First-principles data

LAK gives SrV2As2 (space group P-3m1) (on the lattice of SrMn2As2) a net magnetization of 0.00 μB per atom.
HSE predicts that spinel In2MnO4 (+1.5% biaxial strain in the (001) plane) has a net magnetization of 0.00 μB per atom.
rVV10 gives NbTiBr6 (space group Fm-3m) (at 1 GPa) a net magnetization of 0.03 μB per atom.
GGA-PBE predicts that Co2Ge (space group Pnma) (-0.75% uniaxial strain along [100]) has a net magnetization of 0.40 μB per atom.
GGA-PBE predicts that In5Rh2Mn (space group P-1) has a net magnetization of 0.42 μB per atom.
vdW-DF-C09 gives SrFeCO2 (space group P4/mmm) a net magnetization of 0.34 μB per atom.
GGA-PBE predicts that MnPdO2 (space group P4/mmm) has a net magnetization of 0.00 μB per atom.
r2SCAN+rVV10 predicts that tolbachite (cupric chloride) has a net magnetization of 0.00 μB per atom.
r²SCAN predicts that FeCr2AuO4 (space group C2/m) has a net magnetization of 1.14 μB per atom.
revTPSS gives FeMnSc2Si2 (space group P-4m2) a net magnetization of 0.54 μB per atom.
GGA-PBEsol gives NbMn2TiO8 (space group Cmmm) (on the lattice of TiV2NbO8) a net magnetization of 0.53 μB per atom.
GGA-PBEsol predicts that AlCu3Pd3Fe (space group P-4m2) has a net magnetization of 0.45 μB per atom.
r²SCAN gives GaFeLiF6 (space group P321) a net magnetization of 0.44 μB per atom.
WC predicts that GaCr3N (space group Pm-3m) (on the lattice of Co3GaN) has a net magnetization of 0.00 μB per atom.
r²SCAN predicts that CoCO3 (space group R-3c) (+3% uniaxial strain along [0001], other dimensions held) has a net magnetization of 0.00 μB per atom.
Measurements on unstrained Ni2MnSn (Fm-3m) find a saturation moment per atom of 1.012 μB (saturation magnetisation). GGA-PBE predicts that Heusler Ni2MnSn (space group Fm-3m) (-0.75% biaxial strain in the (111) plane) has a net magnetization of 1.02 μB per atom.